Calculated properties

Ba2SrTi3O9 (space group Cmmm) (at 20 GPa) was studied in PBEsol, where its CBM effective mass equals 0.51 m0.
Within r²SCAN+rVV10, Sn2Au3Ni3 (space group No. 166) ((10-10) biaxial strain, ε = +2%) is found to have a density of states within about 0.2 eV of the Fermi energy of 0.435 states/eV per atom.
Within PBEsol, Nb2CN (space group No. 47) (Pmmm-type ordering) is found to have a crystallographic density Dx of 8.177 g cm⁻³, an average nearest-neighbor distance of 2.198 Å, an a-axis length of 3.128 Å, a lattice constant b of 4.414 Å and a c-axis length of 9.346 Å.
ordered Ga0.5Al0.5 (space group No. 12) ((001) biaxial strain, ε = +3%) was studied in PBEsol, where its Fermi-surface average of vF equals 13.27 10⁵ m/s, its ΔE vs. the undeformed cell equals 10.70 meV atom⁻¹ and its average in-plane normal stress (+ tensile, − compressive) equals 2.839 GPa.
Within r2SCAN, In2Sc2YN5 (space group No. 160) is found to have a heat of formation of -1.20 eV atom⁻¹.
Within rev-vdW-DF2, ordered Hf0.5Zr0.5N (space group No. 5) is found to have a calculated Eg of 0.00 eV.
WC-type NbN (9 GPa) was studied in rSCAN, where its density of states within about 0.2 eV of the Fermi energy equals 0.090 states/eV per atom.
Within PBE, VLiNaO2 (space group No. 6) is found to have a density of states within about 0.4 eV of the Fermi energy of 0.445 states/eV per atom.
CdI2-type MgI2 (space group P-3m1) (-1.6% biaxial strain in the (0001) plane) was studied in r²SCAN+rVV10, where its calculated Eg equals 4.07 eV.
GaAsP2S6 (space group No. 146) was studied in rVV10, where its CBM effective mass equals 1.26 m0.
Within HSEsol, a nanosheet of ordered W0.5Mo0.5S2 (under an in-plane biaxial strain of +0.75%) is found to have a VBM depth below vacuum of 6.32 eV.
Within PBE, Sn6Mn6Y (space group No. 191) (+2.4% [0001] uniaxial strain) is found to have a density of states within about 0.4 eV of the Fermi energy of 0.603 states/eV per atom, a near-EF spin polarization of -18.52 %, a maximum local spin moment of 2.420 Bohr magnetons, a ΔE vs. the undeformed cell of 6.384 meV atom⁻¹ and a uniaxial stress (+ tensile, − compressive) of 4.639 GPa. In the lab, unstrained Sn6Mn6Y (P6/mmm) shows an ordered moment of 1.95 μB (single crystal, for Mn, 1.5 K, single-crystal neutron diffraction).
A nanosheet of Mo3SSe5 was studied in PBE, where its calculated Eg equals 0.66 eV.
Within PBEsol, ordered Mg0.25Cd0.25Zn0.5O (space group No. 38) is found to have a heat of formation of -1.63 eV atom⁻¹.
Within PBE, AlLu2ScO6 (space group No. 187) is found to have a calculated smallest valence-to-conduction band gap at the same k-point of 2.927 eV.
Within PBEsol, CsInMo2O8 (space group P-3m1) is found to have a volume of 20.0 Å³ per atom.
ordered Ge0.5Si0.5O2 (space group No. 216) (5 GPa) was studied in PBE+SOC (remark: doubtful), where its directionally averaged hole effective mass (harmonic mean) equals 1.668 m0.
MnNa2O2F (space group No. 12) was studied in PBE+U, where its heat of formation equals -2.33 eV atom⁻¹.
Mo was studied in PBE, where its density of states within about 0.2 eV of the Fermi energy equals 0.627 states/eV per atom, its Fermi-surface average of vF equals 7.831 10⁵ m/s, its shear modulus (VRH average) equals 118.7 GPa, its modulus of elasticity (Hill average) equals 309.2 GPa, its C11 equals 462.6 GPa and its C12 equals 159.7 GPa. Measurements on it find a shear modulus of 117 GPa (297 K), a Young's modulus of 324 GPa (wire), a C11 of 455 GPa (single crystal) and a C12 of 168 GPa (single crystal, 298 K).
MnFe2Pt3Ni6 (space group Pmm2) was studied in PBE, where its density of states within about 0.4 eV of the Fermi energy equals 0.780 states/eV per atom, its near-EF spin polarization equals -34.75 % and its maximum local spin moment equals 3.372 Bohr magnetons.
Within PW91, Ta5TiC3Si3 (space group Cm) (remark: doubtful: it includes the strain energy of another functional's geometry) is found to have a heat of formation of -0.40 eV atom⁻¹.
Be4CdSe5 (space group No. 119) was studied in PET-OMat-S (machine-learned potential), where its bulk modulus B equals 66 GPa.
Within PBE+rVV10L, NbRuSr2O6 (space group No. 123) (remark: doubtful) is found to have a near-EF spin polarization of -43.56 %.
RbKNiO2 (space group C2/c) was studied in PBE+U, where its a-axis length equals 7.242 Å, its lattice constant b equals 11.26 Å, its c-axis length equals 5.692 Å and its lattice parameter β (conventional cell) equals 123.2 degrees.